| Formula | Symmetry | System | experimental value | Method | Remark | Result |
|---|---|---|---|---|---|---|
| Ir₂FeNi | I-4m2 | - | - | PBEsol | - | elastic constant C12 209.8 GPa; elastic constant C13 210.5 GPa; elastic constant C33 466.9 GPa; elastic constant C44 177.6 GPa; highest spin moment of any atom 2.274 μ_B; Poisson's ratio (Voigt–Reuss–Hill average) 0.283 |
| InGeP | Cm | - | - | optB88-vdW | doubtful: it includes the strain energy of another functional's geometry | ΔEf 0.23 eV per atom |
| Ti3Ta2NbW3Al3 | Cmm2 | - | - | PBEsol | - | polycrystalline P-wave velocity 5.088 km s⁻¹; polycrystalline shear wave velocity 2.655 km s⁻¹; Debye temperature ΘD from the average sound velocity 349.9 K |
| Sr₂MnWO₆ | I4/m | - | - | PET-OMat-S (machine-learned potential) | not the ground state | lowest optical phonon frequency at Γ (imaginary shown as negative) -56.34 cm⁻¹ |
| GaCl₃ | P-1 | at 1.5 GPa | - | GW (G0W0 from r2SCAN) | - | computed minimum vertical band gap 6.746 eV |
| InGaP2 | P3m1 | - | - | r2SCAN | - | lattice parameter along the a axis 4.000 angstrom; c lattice constant 6.620 angstrom; ρ 4.461 g/cm3; mean NN distance 2.413 angstrom; minimum first-shell distance around Ga 2.362 angstrom; longest center-to-vertex distance in the Ga coordination polyhedron 2.426 angstrom |
| CsHS | P21/m | - | - | r2SCAN | - | mean atomic volume 31.1 Å³ per atom |
| AgAlSe2 | P3m1 | - | AgAlSe2 (I-42d): volume 23.83 Å³/atom (diffraction) | PBEsol | - | mean atomic volume 20.9 Å³ per atom |